DFT results

1. ZnSnS$_{2}$ [P4mm]: rev-vdW-DF2 mean carrier speed at the Fermi energy 4.296 10⁵ m/s
2. hcp zinc [P6$_{3}$/mmc], +2% uniaxial strain along [0001], other dimensions held: TPSS (remark: doubtful) mean carrier speed at the Fermi energy 14.57 10⁵ m/s
3. TiWN$_{2}$ [P-6m2], -1% biaxial strain in the (0001) plane: GGA-PBEsol mean carrier speed at the Fermi energy 2.357 10⁵ m/s, total energy per atom referenced to zero strain 4.644 meV per atom, half-trace of the in-plane stress tensor (compression negative) -7.709 GPa
4. rock-salt CrN [Fm-3m]: GGA-PBE (remark: not the ground state) mean carrier speed at the Fermi energy 2.138 10⁵ m/s, electron spin polarization in an energy window around E$_{F}$ 71.81 %, highest spin moment of any atom 2.317 μ_B; vs experiment: ordered moment 2.4 μB (for Cr, in the orthorhombic phase below the Néel point, by neutron diffraction)
5. TlAlAs2 [P4/mmm], at 4.5 GPa: GGA-PBE mean carrier speed at the Fermi energy 9.497 10⁵ m/s
6. NiCu$_{2}$ [I4/mmm], +0.8% biaxial strain in the (001) plane: GGA-PBE mean carrier speed at the Fermi energy 4.425 10⁵ m/s, total energy per atom referenced to zero strain 0.569 meV per atom, half-trace of the in-plane stress tensor (compression negative) 0.937 GPa
7. TaNbAsP [Imm2], +1.5% biaxial strain in the (001) plane: GGA-PBEsol mean carrier speed at the Fermi energy 3.354 10⁵ m/s
8. TiTaRu$_{2}$ [P4/mmm], -0.5% biaxial strain in the (001) plane: GGA-PBEsol mean carrier speed at the Fermi energy 3.475 10⁵ m/s, total energy per atom referenced to zero strain 0.707 meV per atom, half-trace of the in-plane stress tensor (compression negative) -1.613 GPa
9. manganese telluride [P6$_{3}$/mmc], +3% biaxial strain in the (11-20) plane, other dimensions held: GGA-PBE mean carrier speed at the Fermi energy 3.150 10⁵ m/s, highest spin moment of any atom 3.949 μ_B; vs experiment: MnTe (P63/mmc): ordered moment 4.62 μB (for Mn, at 2 K, by neutron diffraction, on a single crystal)
10. B2 TiCu [Pm-3m]: vdW-DF-cx mean carrier speed at the Fermi energy 2.867 10⁵ m/s, highest spin moment of any atom 0.637 μ_B
11. selenium [Pmma], +2.4% biaxial strain in the (100) plane: vdW-DF2 (remark: doubtful) mean carrier speed at the Fermi energy 8.622 10⁵ m/s
12. HfMoN2 [P-3m1]: DFT-LDA (remark: doubtful) mean carrier speed at the Fermi energy 3.537 10⁵ m/s
13. BaY$_{2}$Zr [P-6m2]: r²SCAN (remark: doubtful) mean carrier speed at the Fermi energy 2.680 10⁵ m/s
14. L12 Pt3Ag [Pm-3m], +1% biaxial strain in the (110) plane: GGA-PBEsol (remark: doubtful) mean carrier speed at the Fermi energy 3.978 10⁵ m/s
15. MnFeNi [Imm2], +1.2% biaxial strain in the (001) plane: vdW-DF-cx (remark: doubtful) mean carrier speed at the Fermi energy 2.202 10⁵ m/s
16. BePbSTe [R3m], +2.4% uniaxial strain along [11-20], other dimensions held: rev-vdW-DF2 mean carrier speed at the Fermi energy 10.53 10⁵ m/s, total energy per atom referenced to zero strain 3.182 meV per atom, stress along the uniaxial loading direction (positive for tension) 1.911 GPa
17. InAlSb$_{2}$ [Cm], on the lattice of InGaSb2: PBEsol+SOC (remark: doubtful) mean carrier speed at the Fermi energy 8.219 10⁵ m/s
18. CsCl-type AgZn: GGA-PBEsol (remark: doubtful) mean carrier speed at the Fermi energy 14.15 10⁵ m/s
19. TiCo [Pm-3m], at 12 GPa: GGA-PBEsol mean carrier speed at the Fermi energy 3.395 10⁵ m/s, electron spin polarization in an energy window around E$_{F}$ 2.42 %, orientationally averaged ρλ figure of merit 5.384 10⁻¹⁶ Ω m²
20. CdAg [Pm-3m]: r²SCAN (remark: doubtful) mean carrier speed at the Fermi energy 15.11 10⁵ m/s
21. InAlAsN [Pmm2], +1.5% biaxial strain in the (001) plane, other dimensions held: PBE+D3 mean carrier speed at the Fermi energy 7.251 10⁵ m/s
22. HgSnSeTe [R3m]: WC (remark: doubtful) mean carrier speed at the Fermi energy 8.036 10⁵ m/s
23. CuGaOSe [P3m1], on the lattice of CuGaOTe: GGA-PBEsol (remark: doubtful) mean carrier speed at the Fermi energy 3.331 10⁵ m/s
24. Ca$_{2}$LiGe [F-43m]: GGA-PBEsol (remark: doubtful) mean carrier speed at the Fermi energy 4.364 10⁵ m/s